Simulation summary

ordered Zn₀.₅Cd₀.₅Se (space group P3m1), SL with (m, n) = (2, 2); DD-RSH-CAM; calculated energy gap 2.20 eV; vs expt.: Zn0.5Cd0.5Se (alloy, F-43m): band gap = 2.1 eV (experimental value quoted from Adachi's 2009 compilation)
Li₂SiS₃ (space group Cmc2₁), 6 GPa; evGW0@PBEsol; calculated energy gap 4.88 eV
MnRh₂Ga (space group Fm3̄m), ε_[001] = +0.75%, uniaxial; BEEF-vdW; calculated energy gap 0.00 eV
Ga4N3P (space group Pm); HSE06; calculated energy gap 0.48 eV
Mn₂AlB₂ MAB phase; r²SCAN+rVV10; calculated energy gap 0.00 eV; vs expt.: band gap = 0 eV (metallic, no gap)
HfSn₃S₃Se₅ (space group P3m1), ε_[112̄0] = +0.5%, uniaxial; HSEsol; calculated energy gap 1.05 eV
CrF₆ (space group R3̄); LDA; calculated energy gap 1.82 eV
Sr₃Al₂As₃P (space group C2); PBEsol+D3; calculated energy gap 1.19 eV